Calculated properties

Formula  Symmetry  System  Functional  Remark  Atomic volume [Å³/atom]  experimental value
rhombohedral ordered ZnS0.6Se0.4  R3m  +1.2% uniaxial strain parallel to [1-100]  PET-OMat-S (machine-learned potential)  -  22  -
orthorhombic titanium monosilicide  Cmmm  -  PBEsol  -  14  -
Cu3Au-type Ni3Mn  -  -  MACE-MPA-0 (machine-learned potential)  -  11  volume 11.60 Å³/atom (diffraction)
high quartz (silica)  -  (11-20) in-plane biaxial strain of -3%  PBEsol  -  13  unstrained SiO2 (P6222): volume 13.23 Å³/atom (diffraction)
rhombohedral Al2 N7 Sc5  R-3m  +2% uniaxial strain parallel to [0001]  PET-MAD-S 1.6 (machine-learned potential)  -  11  -
monoclinic As1 Fe1 Os1 Sb3  Pm  -3% uniaxial strain parallel to [010]  PBEsol  -  19  -
VTa2C3  P-3m1  -  PBEsol  -  10  -
tetragonal Cr4 F13 Rb1  I-4  -  PBE+U  -  15  -
rock-salt indium nitride  Fm-3m  -  PBE+D3(BJ)  -  13  InN (P63mc): volume 15.39 Å³/atom (diffraction)
tetragonal O6 Sn1 Sr2 Ti1  I4/m  P = 4 GPa  PBE  -  13  -
monoclinic As1 In4 P1 Sb2  Pm  -  PET-MAD-S 1.6 (machine-learned potential)  -  31  -
cubic barium stannate  Pm-3m  -  PET-MAD-S 1.6 (machine-learned potential)  -  14  volume 13.87 Å³/atom (diffraction)
orthorhombic Co1 Fe2 Pd1  Pmmm  (010) in-plane biaxial strain of -1%  MACE-MPA-0 (machine-learned potential)  -  13  -
monoclinic Ge1 N4 Si2  P21/m  -1% uniaxial strain parallel to [100]  GFN1-xTB (tight binding)  -  12  -
tetragonal ordered Ca0.5Sr0.5O2  I422  +3% uniaxial strain parallel to [001]  r2SCAN  -  13  -
tetragonal ordered In0.75Ga0.25S  I-42m  -  PBE  -  25  -
trigonal Ag5 As1 In1 O6  P312  -  SevenNet-0 (machine-learned potential)  -  14  -
tetragonal Cu1 N2 Rb1 Sc1  P-4m2  -  PBEsol  doubtful  18  -
orthorhombic Hf2 Nb1 Si4 Zr1  Pmmm  -  PBEsol  -  17  -
rhombohedral Cd1 P1 Se3  R-3  (0001) in-plane biaxial strain of -1%  rev-vdW-DF2  -  25  -
tetragonal O9 Pb1 Sr3 Zr2  P4/mmm  -  PBE  -  15  -
Ti3MoAl8  Imm2  +3% biaxial strain in the (001) plane  r2SCAN  -  16  -
rhombohedral Ga1 In1 P1 Sb1  R3m  (0001) in-plane biaxial strain of -0.75%  PBEsol  -  27  -
rhombohedral As3 Ga7 P4  R3  (0001) in-plane biaxial strain of +1%  PBEsol  -  21  -